DFT results

Formula; Symmetry; System; Functional; Remark; Result; expt.
Pb2AlNbO6; Fm-3m; -; r²SCAN; -; softest optical mode frequency at q = 0 (negative if unstable) 24.28 cm^-1; -
ordered Sc0.5In0.25Al0.25N; #166; -; r²SCAN; -; ΔEf -1.37 eV atom⁻¹; -
BiOF; P63mc; -; r2SCAN+D3(BJ)-ATM; -; "softest optical mode frequency at q = 0 (negative if unstable) 54.46 cm^-1; one-third of the trace of the high-frequency dielectric tensor 5.428; mean long-wavelength refractive index 2.330; refractive index difference ne − no 0.061"; BiOF (zavaritskite, P4/nmm): refractive index = 2.213 (at 589 nm)
Rb2Cd2F4BrCl; #107; -; r2SCAN+D4; without LO-TO splitting; top zone-centre optical mode 430 cm^-1; -
MoAgZn2 intermetallic; #123; -; HSE06; -; "density of electronic states g(E) within roughly 0.2 eV on either side of the Fermi level 0.253 states/eV per atom; mean Fermi velocity ⟨vF⟩ 8.739 10⁵ m/s"; -
MgBeZn2Se4; P3m1; -; PBEsol; -; electron effective mass m* 0.14 m0; -
NbV2Mn3Al6; Imm2; -; r²SCAN; -; electron effective mass m* 0.55 m0; -
FeMn2Pt2Ni4; Immm; -; PBEsol; not the ground state; "mixing energy relative to FePt4Ni4 and FeMn4Ni4 in the I4/mmm structure -31.63 meV per atom; VRH Poisson's ratio 0.292; longitudinal acoustic velocity (polycrystalline average) 4.938 km/s; transverse wave speed cT in a polycrystalline solid 2.676 km/s; θD from the mean sound velocity 389.2 K"; -
3C-SiC; F-43m; -; PET-OMat-S (machine-learned potential); -; cell volume per atom 10.5 Å³ per atom; volume = 10.35 Å³/atom (diffraction)
ordered Ga0.25Al0.75As0.75Sb0.25; #8; (100) biaxial strain, ε = -1.5%; HSE06; -; softest optical mode frequency at q = 0 (negative if unstable) 59.76 cm^-1; -
chromium silicide Cr3Si; #223; (001) biaxial strain, ε = -1.2%; LDA; -; density of electronic states g(E) within roughly 0.2 eV on either side of the Fermi level 0.659 states/eV per atom; -
niobium molybdenum germanide NbMoGe2; #44; -; HSE06; -; cell volume per atom 16.7 Å³ per atom; -
In2Al4P3As3; #156; -; PET-OMAD-S (machine-learned potential); -; incompressibility 69 GPa; -
Ni2As; P4/nmm; -; rev-vdW-DF2; doubtful: it includes the strain energy of another functional's geometry; ΔEf -0.22 eV atom⁻¹; -
KNaZr2O6; Cm; -; LDA; doubtful; hole conductivity effective mass (directional harmonic mean) 4.839 m0; -
CdIn2GeSbAs3; #8; [010] axis strained uniaxially by +1.5%; PBEsol+D3(BJ); doubtful: the gap is so narrow that the bands may be crossed or inverted; calculated direct band gap 0.072 eV; -